{"formula": "monoclinic SnSi9C2", "sg": "Cm", "case": "neutral C-site vacancy (next to 4 Si), periodic cell with 36 atoms", "xc": "DFT-PBE", "density of states within about 0.4 eV of the Fermi level [states/eV per atom]": 0.154}
{"formula": "trigonal CdHgSeTe", "sg": "P3m1", "case": "(11-20) face, 4.5 Å thick film", "xc": "DFT-PBE", "ionization potential [eV]": 5.36}
{"formula": "rhombohedral Sb2Se3", "sg": "R-3m", "case": "sheet, 3 layers", "xc": "PBE+D3(BJ)", "calculated band gap [eV]": 0.15, "measured": "bulk Sb2Se3 (phase not stated): band gap = 1.2 eV (direct, approximate value)"}
{"formula": "TiNbB2", "sg": "Amm2", "case": "(010) surface, 4.9 Å film", "xc": "DFT (LDA)", "work function [eV]": 3.76}
{"formula": "rhombohedral Li4Mg3Cd", "sg": "R-3m", "xc": "DFT (LDA)", "density of states within about 0.4 eV of the Fermi level [states/eV per atom]": 0.366}
{"formula": "tetragonal LuTiN2", "sg": "P4/mmm", "xc": "MACE-MPA-0 (machine-learned potential)", "formation energy [eV/atom]": -1.73}
{"formula": "B2 ruthenium aluminide", "case": "Pt substitutional on Ru, sublattice concentration 1/16", "xc": "DFT (r2SCAN)", "substitution energy [eV]": -1.48}
{"formula": "monoclinic Bi2TeSe2", "sg": "C2/m", "case": "two-dimensional crystal, 1-layer", "xc": "hybrid DFT (HSE06)", "ionization potential [eV]": 5.93}
{"formula": "monoclinic Zr3Ti2N5", "sg": "C2/m", "xc": "DFT-PBEsol", "remark": "doubtful: it includes the strain energy of another functional's geometry", "formation energy [eV/atom]": -1.96}
{"formula": "Zr4Ti4N5", "sg": "P-4m2", "case": "C substituting for N (next to 2 Ti and 4 Zr), 10% C", "xc": "DFT (r2SCAN)", "density of states within about 0.4 eV of the Fermi level [states/eV per atom]": 0.557}
{"formula": "tetragonal lithium indium oxide", "sg": "I4_1/amd", "case": "(100) face, 6.5 Å thick film", "xc": "DFT (r2SCAN)", "surface energy [J/m2]": 0.89}
{"formula": "CsCl-type iron monoaluminide", "case": "(110) face, 4.0 Å thick film", "xc": "DFT (LDA)", "magnetic moment [μB/atom]": 0.92}
{"formula": "monoclinic Ga5Al2As7", "sg": "Cm", "case": "neutral Ga-site vacancy (site 4 of 5), periodic cell with 42 atoms", "xc": "DFT-PBEsol", "mean outward shift of the defect site's first shell of neighbours [Å]": -0.254, "largest shift of a host atom [Å]": 0.309}
{"formula": "PtS2", "sg": "P-3m1", "xc": "PET-MAD-S 1.6+D3(BJ) (machine-learned potential)", "remark": "doubtful: it relaxed to a cell whose proportions differ from the given one's by over 8%", "volume [Å³/atom]": 18.5, "measured": "volume = 18.26 Å³/atom (diffraction)"}
{"formula": "orthorhombic TaWN2", "sg": "Pmm2", "case": "F substitutional on N (next to 4 Ta and 2 W), 6.25% F doping", "xc": "PW91", "density of states within about 0.4 eV of the Fermi level [states/eV per atom]": 0.395}
{"formula": "tetragonal manganese distannide", "sg": "I4/mcm", "case": "(101) face, 10.3 Å thick film", "xc": "DFT-PBEsol", "work function [eV]": 4.35}